compound, symmetry, case, observed, method, remark, result
AlN, F-43m, -, "AlN (hexagonal, P63mc): formation enthalpy -318 kJ/mol, or -1.65 eV/atom (298.15 K)", r2SCAN, -, formation energy -1.61 eV per atom
CdZnSb4, F222, -, -, r2SCAN+rVV10, -, shear modulus 19 GPa; Young's modulus of elasticity 49 GPa
HBO2, Cc, -, "HBO2 (II, P21/c): static permittivity 4.21 (ceramic, microwave frequency, cold sintered, 94.5% dense)", r2SCAN, -, static k value 5.8
B₆O₁₂SZn₄, #217, -, "volume 9.68 Å³/atom (300 K, diffraction)", r2SCAN, -, volume per atom 9.6 A^3/atom
InReSc₂Ti₂, #123, -, -, PBEsol, -, shear modulus 49 GPa; Young's modulus of elasticity 126 GPa
NiAs-type MgSe, #194, temperature: 300, -, r2SCAN, -, "r2SCAN-BTE phonon thermal conductivity at 300 K, maximised over all directions 6.12 W/m-K; direction-averaged phonon thermal conductivity of the isotopically pure crystal at 300 K from the Boltzmann transport equation with r2SCAN 5.06 W/m-K; τ_4ph⁻¹/τ_tot⁻¹ for heat-carrying modes (r2SCAN-BTE, T = 300 K) 8.9 %; Λ at κ_cum/κ_L = 0.5 (r2SCAN phonon BTE, 300 K) 11.3 nm; κ_L along a at 300 K (BTE, r2SCAN) 4.29 W/m-K; κ_ph(300 K) parallel to b from the Peierls–Boltzmann equation at the r²SCAN level 4.29 W/m-K"
Ca2Al3Hf18N23, R3m, -, -, r2SCAN, -, volume per atom 11.7 A^3/atom
Si₁₄CP₁₂H₄, #8, -, -, r2SCAN, -, ρ 1.88 g/cm^3; energy relative to the most stable decomposition products 41 meV per atom; E_coh 4.11 eV per atom
Al₃Ga₅O₁₆Zn₄, #160, -, -, HSE06, -, calculated minimum vertical gap between the valence and conduction bands 4.15 eV
BiS₃Sc, #62, "gap: own, wavelength: 589, thickness: 500", -, r2SCAN with independent particles and r2SCANh's gap, -, polarization anisotropy of the absorption onset 0.08 eV; optical absorption coefficient α at 589 nm 0.00 per μm; maximum theoretical power conversion efficiency (PCE) of a solar absorber layer 500 nm thick 5.7 %; IPA optical dielectric constant 8.97
Tl2Pb2Cu2GeSiO8, P-1, -, -, r2SCAN+U, -, calculated energy gap 2.11 eV
Cl₄Cs₂Ge, #62, -, -, r2SCAN+rVV10, -, ρ 3.36 g/cm^3; E_coh 3.35 eV per atom
(011̄2)-oriented Hg₃O₆U surface, #148, -, -, r2SCAN, -, surface formation energy 0.30 J m⁻²
Fe₂O₄Si, #62, temperature: 300, -, HSE06, -, "τ_4ph⁻¹/τ_tot⁻¹ for heat-carrying phonons at T = 300 K (HSE06, Boltzmann equation) 10.0 %; phonon mean free path at 50% cumulative lattice thermal conductivity at 300 K (BTE, HSE06) 11.6 nm"
Cs2Cr2Te3, P-1, -, -, r2SCAN, the magnetic order is undecided, maximum on-site magnetic moment 3.67 Bohr magnetons; μ_0M_s 0.08 T; magnetic energy difference ΔE = E_other − E_FM (lowest-energy other order) -39 meV per magnetic atom
HfO₄Si, #141, -, "formation enthalpy -2050 kJ/mol (powder, 298 K, drop solution calorimetry)", HSE06, -, formation energy -3.31 eV per atom
(100)-oriented O₁₆PbTh₇ surface, #225, -, -, r2SCAN, -, surface formation energy 2.19 J m⁻²
AlBa₃N₃, #2, -, -, r2SCAN, -, formation energy -0.87 eV per atom
Sn4Ge4SeS7, P21, -, -, r2SCAN, -, minimum VB1–VB2 splitting over states near the VBM 0.11 eV; minimum eigenvalue of the hole effective-mass tensor 0.26 m0; largest principal effective mass of holes 3.64 m0; energy separation between the highest and second-highest valence bands at the VBM k-point 0.47 eV; avg. in-plane m_h* from r2SCAN 0.28 m0
Cs₂Se₄Zn₃, #72, -, -, r2SCAN, -, formation energy -1.11 eV per atom
Li₈Na₄SbSn₃, #160, -, -, r2SCAN, -, "E_p,mid/E_p,max of the three principal plasma energies 1; flat-surface absorptance averaged over the solar spectrum 61 %; T_vis (daylight, 10 nm thick film) 45 %; −ε′/ε″ (633 nm) 0.00; 633 nm reflectivity 32 %; ΔR between polarizations at 633 nm 27 points"
B₂O₆UV, #148, -, -, r2SCAN+U, -, maximum on-site magnetic moment 2.24 Bohr magnetons; μ_0M_s 0.53 T; magnetic energy difference ΔE = E_other − E_FM (lowest-energy other order) 9 meV per magnetic atom
Ca3LaO4, R-3m, -, -, r2SCAN, -, ρ 4.59 g/cm^3; energy relative to the most stable decomposition products 46 meV per atom; DOS at the Fermi level 0.15 per eV per atom
ludwigite-type BCu₂FeO₅, -, -, -, r2SCAN+U, -, shear modulus 56 GPa; Young's modulus of elasticity 150 GPa
Cu₆KNaS₄, #164, -, -, r2SCAN+rVV10, -, pressure dependence of the mean index of refraction d⟨n⟩/dP 66.49 10⁻³ per GPa; highest photoelastic stress coefficient 52.99 per TPa; largest longitudinal-mode acousto-optic figure of merit 189.19 10⁻¹⁵ s³/kg; largest Brillouin scattering figure of merit n⁷p²/ρv 3205 10⁻⁹ m² s/kg
Pd3TeO6, R-3, -, -, r2SCAN, -, B_0 175 GPa
RhSbSe, P213, "wavelength: 980, thickness: 1000, diameter: 20, bias: 1, gap: HSE06, bands: hse06, shift: -0.5", -, "HSE06, with r2SCAN's spin-orbit correction and a shift set by hand", with an input set by hand, calculated photodiode band gap 0.66 eV
(001)-oriented Be₁₃Cu₂Te₁₄ surface, #6, -, -, r2SCAN, may be polar, surface formation energy 0.43 J m⁻²
D03 TaW₃, -, -, -, r2SCAN, -, shear modulus 125 GPa; Young's modulus of elasticity 329 GPa
GeI₂, #194, "temperature: 600, bands: hse06, carriers: electrons, doping: 19", -, "AMSET without the carriers' screening of phonons (r2SCAN's bands fitted to HSE06's, with spin-orbit coupling)", -, "thermoelectric power from AMSET for 10¹⁹ electrons/cm³ at 600 K -369 μV K⁻¹; AMSET power factor at 600 K and optimal electron doping 4.4 μW/(cm K²); maximum n-type power factor along the best axis at 600 K (AMSET) 5.8 μW/(cm K²); best-to-worst-axis S²σ ratio at 600 K from AMSET, at the electron concentration that maximizes the best-axis S²σ 3.5; maximum figure of merit zT under electron doping at 600 K using an assumed lattice thermal conductivity 0.22"
Fe₇GaNi₈, #139, -, -, r2SCAN, -, shear modulus 79 GPa; Young's modulus of elasticity 209 GPa
Fe₇Ru₂Si₉, #164, spin-orbit: if heavy, -, linear response in r2SCAN, -, "λ_ep (r2SCAN, with any SOC correction) 0.10"